{"formula": "Sc3Ir2Cd3", "sg": "P-62m", "xc": "HSE06", "atomic volume [Å³/atom]": 19.5}
{"formula": "Np2Pt2Sn", "sg": "P4/mbm", "xc": "MACE-MPA-0 (machine-learned potential)", "atomic volume [Å³/atom]": 22.4}
{"formula": "Ta5Pd", "sg": "C2/m", "xc": "PET-OMAD-S (machine-learned potential)", "GH [GPa]": 55.93, "Young's modulus (Voigt–Reuss–Hill average) [GPa]": 153.1, "isotropic Poisson ratio (VRH)": 0.368, "isotropic aggregate VP [km s⁻¹]": 4.058, "polycrystalline shear wave velocity [km s⁻¹]": 1.853, "Debye temperature ΘD from the average sound velocity [K]": 241.0}
{"formula": "MnCo7", "sg": "P-6m2", "xc": "LDA", "remark": "doubtful", "orbital part of the moment on the most strongly magnetic element [μB]": 0.028, "isotropic Poisson ratio (VRH)": 0.266, "isotropic aggregate VP [km s⁻¹]": 6.771, "polycrystalline shear wave velocity [km s⁻¹]": 3.822, "Debye temperature ΘD from the average sound velocity [K]": 590.1}
{"formula": "L12 Fe3Ga", "observed": "Fe3Ga (Fm-3m): ordered moment = 1.7 μB (for Fe)", "xc": "LDA (VWN)", "density of states N(E) averaged over approximately EF ± 0.2 eV [states/eV per atom]": 0.638, "avg. Fermi velocity vF [10⁵ m/s]": 2.552, "spin polarization ratio near the Fermi energy [%]": 4.23, "maximum spin magnetic moment on a single atom [μB]": 2.265}
{"formula": "In3AlSb4", "sg": "Pc", "xc": "PET-OMat-S (machine-learned potential)", "formation energy from the elements [eV/atom]": -0.11}
{"formula": "PuGa2", "sg": "P6/mmm", "case": "under biaxial strain of +2.25% in the (11-20) plane, other dimensions fixed", "xc": "LDA", "calculated bandgap energy [eV]": 0.00}
{"formula": "B5P3As2", "sg": "C2", "xc": "PET-MAD-S 1.6 (machine-learned potential)", "remark": "without LO-TO splitting", "maximum zone-center phonon frequency (no LO-TO splitting) [cm-1]": 772}